Calculated properties

Within DFT-PBE, the MgIn₂TiN₄(112̄0) surface [P6̄m2] (3.5-Å-thick slab) (remark: doubtful: it includes the strain energy of another functional's geometry) is found to have a surface energy γ of 1.4 J/m².

the PbZnS₂(010) surface [Cm] (3.7-Å-thick slab) was studied in DFT-PBEsol, where its calculated direct band gap equals 2.525 eV.

Within DFT-r2SCAN, Ga₄N₃P [P3m1] is found to have a cell length a of 3.341 Å and a c-axis lattice parameter of 11.06 Å.

Within PBE0@PBE, a sheet of Ge₄Te₃S is found to have an ionization energy of 4.8 eV.

Within DFT-PBEsol, anatase (titanium dioxide) is found to have a cell length a of 3.773 Å, a c-axis lattice parameter of 9.563 Å, a D_calc of 3.896 g/cm^3, a mean NN distance of 1.930 Å and an average nearest-neighbor distance around Ti (CN = 6) of 1.948 Å. In the lab, TiO2 (I41/amd) shows a = 3.785, c = 9.514 Å (anatase) and a density of 3.9 g/cm³ (anatase, specific gravity).

MnFe [Pm3̄m] was studied in DFT-PBEsol, where its heat of formation equals 0.1 eV/atom.

Within revPBE, the hexagonal sodium antimonide(101̄1) surface [P6₃/mmc] (8.3-Å-thick slab) is found to have a CBM depth below vacuum of 2.2 eV. As measured, Na3Sb (P63/mmc) has an electron affinity of 2.1 eV.

Within DFT-PBE, the TaNbP₂(010) surface [Imm2] (8.4-Å-thick slab) is found to have a calculated energy band gap of 0.0 eV.

Bi₄AsTe₄Br [C2/m] was studied in PBE+D3(BJ), where its heat of formation equals -0.2 eV/atom.

Within DFT-PBE, the AuCd-type MoPt(100) surface (9.0-Å-thick slab) is found to have a workfunction of 5.1 eV.

Within DFT-HSE06, Ge₂BiSb₃Te₈ [P1] is found to have a calculated electronic gap between occupied and empty levels of 0.000 eV.

Cs₂MnH₃F₃ [Fmm2] was studied in PET-OMat-S+D3(BJ) (machine-learned potential), where its isotropic shear modulus μ (Hill approximation) equals 5.37 GPa, its E_VRH equals 14.43 GPa, its highest zone-center phonon frequency of the computed cell equals 1616 1/cm, its polycrystalline Poisson's ratio ν (Hill average) equals 0.343, its longitudinal acoustic velocity (polycrystalline average) equals 2.495 km/s and its polycrystalline transverse sound velocity equals 1.220 km/s.

Within DFT-r2SCAN, the Al₅As₄Sb(100) surface [I4̄m2] (8.2-Å-thick slab) is found to have a CBM depth below vacuum of 4.2 eV.

the CsRb(100) surface [P4/mmm] (17.4-Å-thick slab) was studied in DFT-PBE, where its workfunction equals 2.0 eV.

Within HSEsol, rock-salt strontium telluride [Fm3̄m] is found to have a calculated energy band gap of 2.3 eV. As measured, it has a smallest direct gap of 3.6 eV (optical spectroscopy).

ilmenite zinc metastannate was studied in DFT-PBE (remark: doubtful: it includes the strain energy of another functional's geometry), where its heat of formation equals -1.5 eV/atom.